At the HSE06 level, PdPt2Zn3Zr3 in P-62m, No. 189 shows a theoretical band gap of 0.00 eV.
According to B3LYP, GdSF in P4/nmm has a theoretical band gap of 2.36 eV. In experiments on GdSF (P4/nmm), the band gap is 2.53 eV (optical absorption edge).
At the HSE06 level, As3Cs4Mg2PZn2 in Fmm2, No. 42 shows a theoretical band gap of 1.23 eV.
At the r2SCAN+D4 level, AlGaO2 in R-3m, No. 166 (-2.4% uniaxial deformation along [1-100]) shows a theoretical band gap of 0.00 eV.
At the DD-PBE0 level, LuInGa2N4 in P3m1 (on the lattice of ScInGa2N4) shows a theoretical band gap of 2.14 eV.
At the HSE06 level, In2Au3Sb5 in R3m (on the lattice of In2Ga3Sb5) shows a theoretical band gap of 0.00 eV.
According to HSE06, rock-salt AlSb in Fm-3m has a theoretical band gap of 0.00 eV. In the lab, AlSb (phase not stated) shows a band gap of 1.6 eV (indirect, approximate absorption edge, optical absorption).
At the HSE06 level, InMg2Rh3 in Cmmm, No. 65 (-2.25% [100] uniaxial strain, lateral dimensions fixed) shows a theoretical band gap of 0.00 eV.
At the rev-vdW-DF2 level, AgNaSe4Y2 in P2/m, No. 10 (-3% [010] uniaxial strain, lateral dimensions fixed) shows a theoretical band gap of 1.31 eV.
At the HSE06 level, Ga3MgO in Pm-3m, No. 221 shows a theoretical band gap of 0.00 eV.
According to AK13, Mg4ZnO5 in Immm (-3% biaxial strain in the (010) plane) has a theoretical band gap of 4.90 eV.
At the r²SCAN level, F8SrY2 in C2/m, No. 12 shows a theoretical band gap of 7.90 eV.
According to HSE06+D3, GaSbSe4 in P-42c, No. 112 has a theoretical band gap of 2.38 eV.
According to DD-r2SCANH, Mg2CdZn2Te5 in Imm2 has a theoretical band gap of 2.71 eV.
According to PBEsol, rhombohedral Al4C3 in R-3m, No. 166 (+2% (10-10) biaxial strain) has a theoretical band gap of 1.00 eV. In experiments on unstrained Al4C3 (R-3m), the band gap is 3.0 eV (approximate value).
At the HISS level, Al2GaIn3Sb6 in C2/m, No. 12 shows a theoretical band gap of 0.00 eV.